formula & symmetry & functional & volume per atom [Å³ per atom] & observed \\
\hline
CaAg2Te2 & P-3m1 & HSEsol & 27 & - \\
InPO$_4$ & I4$_1$/amd & HSE06 & 11 & InPO4 (Cmcm): volume 11.75 Å³/atom (diffraction) \\
Bi3SbS6 & Pmc21 & r2SCAN+rVV10 & 25 & - \\
Cu$_2$CdSi$_3$Se$_8$ & I-4 & r2SCAN & 24 & - \\
BaSr(O$_2$)$_2$ & C2/m & r2SCAN & 15 & - \\
Pd3AgSn4 & P63/mmc & r2SCAN & 21 & - \\
Li$_4$Mg$_2$GeSi$_3$Te$_4$S$_8$ & P1 & r2SCANh & 24 & - \\
Pt$_6$TiV$_3$Te$_3$Se$_9$S$_8$ & P3 & r2SCAN & 23 & - \\
Na$_3$B$_3$Te$_2$O$_{12}$ & Ia-3d & r2SCAN & 9 & - \\
NiPd$_4$Pt$_3$ & I4/mmm & r2SCAN & 15 & - \\
C$_4$H$_4$I$_2$ & P-1 & r2SCAN+rVV10 & 16 & volume 16.56 Å³/atom (90 K, diffraction) \\
Cs$_3$GeO$_2$F$_3$ & I4cm & HSE06 & 23 & - \\
RbHf$_4$B$_2$BiSe$_2$ & P6$_3$/mmc & r2SCAN+rVV10 & 20 & - \\
CsRuIr$_3$As$_4$ & Pma2 & r2SCAN & 27 & - \\
SrCaEr$_6$Ir$_{14}$Si$_{14}$ & P4mm & r2SCAN & 17 & - \\
Ba$_5$Ag$_2$(TeO$_6$)(PO$_4$)$_2$ & R-3m & r2SCAN & 15 & - \\
Ag$_2$MgSnSe$_4$ & I-4 & r2SCAN+rVV10 & 27 & - \\
Cd4AuAl(BF4)4F12 & P-1 & r2SCAN+rVV10 & 12 & - \\
Cs$_2$K$_5$Mo$_3$O$_{13}$ & P2/c & r2SCAN+U & 21 & - \\
Hf$_2$MnOs & Fm-3m & r2SCAN & 17 & - \\
Ba$_{12}$H$_5$F$_{19}$ & P-42m & HSE06 & 20 & - \\
RbY$_4$Ge$_5$ & Cmcm & PBEsol & 26 & - \\
NbNi$_2$Pd & I4/mmm & r2SCAN+rVV10 & 13 & - \\
La2GeSb & P42/mmc & r2SCAN+rVV10 & 32 & - \\